Calculations on wurtzite AlN with DFT (LDA) yield a K0 of 203 GPa. As measured, it has a bulk modulus of 210.4 GPa (wurtzite, derived from measured elastic constants). With rVV10, we obtain for SnTiS2Se2 [P3m1] (-0.5% biaxial strain in the (0001) plane) an E_strained − E_unstrained of 0.492 meV atom⁻¹ and a mean in-plane stress σ∥ (positive = tensile) of -0.675 GPa. Calculations on LaLuSc2O6 [P-3m1] ((0001)-plane biaxial strain: +0.5%) with DFT-HSE06 yield a calculated minimum direct energy gap of 4.836 eV. Calculations on MgMn2Ga7Sn2 [C2/c] with DFT-PBE yield a formation enthalpy of -0.04 eV per atom. With DFT-PBE, we obtain for RbLiTa2O6 [Pmm2] a formation enthalpy of -2.68 eV per atom. Calculations on InGa3TeSe3 [P3m1] ((0001)-plane biaxial strain: -1.5%) with DFT (LDA) yield a calculated band gap of 0.46 eV. Calculations on WMo3Se8 [Pmm2] with HSE06@PBE yield a calculated minimum direct energy gap of 1.571 eV. Calculations on Al6PAs5 [Pm] ((001)-plane biaxial strain: -1.5%) with DFT (LDA) yield a mh* (harmonic average over directions) of 0.252 mₑ. With DFT-PBEsol, we obtain for MgZn2O3 [Cmc21] ((001)-plane biaxial strain: -3%) a calculated minimum direct energy gap of 1.435 eV. Experimentally, MgZn2O3 (alloy, P63mc) has a band gap of 3.99 eV (film, optical transmission). With DFT-PBEsol, we obtain for Mo3ReS8 [Imm2] (+1.5% (010) biaxial strain, out-of-plane dimension fixed) a calculated band gap of 0.00 eV. With GFN1-xTB (tight binding), we obtain for B3NP2 [Imm2] an average electron effective mass of 1.14 mₑ. With RPBE, we obtain for BaPtSi3 [I4mm] (uniaxial strain ∥ [001]: -1%) a mean atomic volume of 20.4 Å^3/atom. Calculations on GaAl2AsSb2 [Imm2] with GW (G₀W₀@PBE) yield a calculated band gap of 1.19 eV. Calculations on InB5N6 [P-62m] (at 6 GPa) with r2SCAN+D3(BJ) (remark: doubtful) yield a mh* (harmonic average over directions) of 0.724 mₑ. With r2SCAN+D3(BJ), we obtain for Rb4CdAsP [R3m] a formation enthalpy of -0.48 eV per atom. With r2SCAN+rVV10, we obtain for Ga4Se3S [Cm] (remark: doubtful: it includes the strain energy of another functional's geometry) a formation enthalpy of -0.70 eV per atom.